First-principles data

DFT-PBEsol predicts that CdCoO2 (R-3m) has a density of states within about 0.2 eV of the Fermi level of 0.953 states/eV per atom, a mean Fermi velocity of 0.984 10⁵ m/s, a spin polarisation near the Fermi level of -98.12 %, a shear modulus (Hill average) of 35.76 GPa, a Young's modulus (Hill average) of 100.4 GPa and an elastic constant C11 of 200.0 GPa. DFT-PBE gives antimony replacing silicon (site 3 of 4) in trigonal Ge₂Si (P3m1) (substituted fraction x = 1/12) a calculated widest gap near the Fermi level of 0.454 eV and a calculated gap between filled and empty levels of 0.000 eV. DFT (LDA) predicts that an atomically thin sheet of 1T-HfSe₂ (2 monolayers) has a cleavage energy of 0.23 J/m². optB88-vdW gives the (100) surface of WAl2 (Cmmm) (7.3 Å film) a work function of 4.34 eV. HSE06@PBE gives an atomically thin sheet of rhombohedral ordered WSe₀.₂₅S₁.₇₅ (R3m) (1-layer) (remark: doubtful) an ionization energy of 5.83 eV. MACE-MPA-0 (machine-learned potential) predicts that L10 FePd has a volume of 14.0 Å³ per atom. DFT (r2SCAN) predicts that SrSi2 (P4332) has a calculated gap between filled and empty levels of 0.000 eV. DFT-PBEsol gives an atomically thin sheet of ordered ZrPtSe₀.₅S₃.₅ (remark: doubtful: it includes the strain energy of another functional's geometry) an energy of mixing from Pt4SeS7 and Zr4SeS7 as such sheets of 61.58 meV/atom. PBE+D3(BJ) predicts that Br substituting for Se (site 1 of 2) in Bi3Te2Se (P3m1) (1 in 6) (remark: doubtful) has a substitution energy of -0.01 eV. PW91 predicts that a (112̄0)-oriented rhombohedral K₄ZnPAs surface (R3m) (14.1 Å thick film) has an electron affinity of 1.83 eV. DFT-PBE predicts that orthorhombic Ga₃PN₂ (Cmc2₁) has a mean distance from N to its 4 nearest neighbours of 2.001 Å. PET-OMAD-S (machine-learned potential) gives cubic GaSb a shear modulus (Hill average) of 26.04 GPa, a Young's modulus (Hill average) of 66.15 GPa, an elastic constant C11 of 70.71 GPa, an elastic constant C12 of 36.60 GPa, an elastic constant C44 of 34.58 GPa and a Poisson's ratio (Hill average) of 0.270. Experiment gives GaSb (F-43m) a shear modulus of 34.2 GPa (isotropic average of measured elastic constants), a Young's modulus of 85 GPa (polycrystal, 298 K), a C11 of 88.87 GPa (single crystal, 293 K, ultrasonic), a C12 of 40.4 GPa (cubic, 298 K), a C44 of 44.8 GPa (single crystal, 298 K, adiabatic) and a Poisson's ratio of 0.31 (zincblende). r²SCAN+D3(BJ)-ATM+SOC predicts that an atomically thin sheet of hexagonal TaSe₂ (P6₃/mmc) (1-layer) has a work function of 5.47 eV. When TaSe2 (P63/mmc) is measured, the work function is 5.5 eV (film, 4 layers, in-situ ultraviolet photoemission). DFT (LDA) predicts that α-cristobalite SiO2 (P41212) has a calculated widest gap near the Fermi level of 5.922 eV and a calculated gap between filled and empty levels of 5.922 eV. As measured, SiO2 (amorphous, fused silica) has a band gap of 8.9 eV. DFT (r2SCAN) predicts that a sheet of Pt3Se4Te2 (P3m1) (1 layer) has a calculated band gap of 0.00 eV. EAM (force field) predicts that a (001)-oriented β-Co surface (13.8 Å thick film) has a surface energy of 2.47 J/m². Measurements on Co (Fm-3m) find a mean surface energy of 2.282 J/m² (high temperature, near melting point). DFT (LDA) predicts that a (110)-oriented cubic VCoSi surface (F4̄3m) (11.5 Å thick film) (remark: doubtful: it includes the strain energy of another functional's geometry) has a surface energy of 3.06 J/m². r²SCAN+D3(BJ) predicts that Al substituting for Cd (next to 4 Se) in Cd4Se3Te (Pmm2) (25% Al) (remark: doubtful) has a net spin moment of the cell of 0.304 μB and a largest spin moment on one atom of 0.082 μB. PET-OMat-S (machine-learned potential) predicts that rhombohedral Ni₂Cu₅ (R3̄m) has a shear modulus (Hill average) of 64.38 GPa, a Young's modulus (Hill average) of 170.4 GPa, an elastic constant C11 of 275.4 GPa, an elastic constant C12 of 115.0 GPa, an elastic constant C13 of 94.93 GPa and an elastic constant C33 of 285.7 GPa. DFT-PBEsol gives nitrogen replacing oxygen in tetragonal ZrO₂ (substituted fraction x = 1/16) (remark: doubtful: the cells may differ in a second way, such as a distortion that only some of them made, so their differences needn't come from the stated change) a lattice constant c of 5.170 Å and a change in volume per atom of 2.075 %. DFT (r2SCAN) gives hexagonal HfMoN₂ (P6̄m2) a density of states within about 0.4 eV of the Fermi level of 0.520 states/eV per atom. revPBE predicts that monoclinic InGaO₃ (Cm) has a calculated band gap of 1.21 eV. Experiment gives InGaO3 (β-Ga2O3 type, C2/m) a band gap of 3.3 eV (approximate). HSE06@PBE predicts that the (110) surface of fluorite CdF2 (Fm-3m) (9.7 Å film) has a calculated band gap of 4.78 eV. In the lab, bulk CdF2 (cubic fluorite, Fm-3m) shows a band gap of 8.0 eV. DFT (r2SCAN) predicts that a (001)-oriented orthorhombic NiFe surface (Pmma) (8.6 Å thick film) has a density of states within about 0.2 eV of the Fermi level of 0.589 states/eV per atom, a spin polarisation near the Fermi level of -49.23 % and a largest spin moment on one atom of 3.155 μB.